When ZnSnAs2 (I-42d) is measured, the volume is 25.04 Å³/atom (diffraction). We ran SOGGA11 on chalcopyrite ZnSnAs2 (space group I-42d) and found that its volume is 25.5 Å³/atom.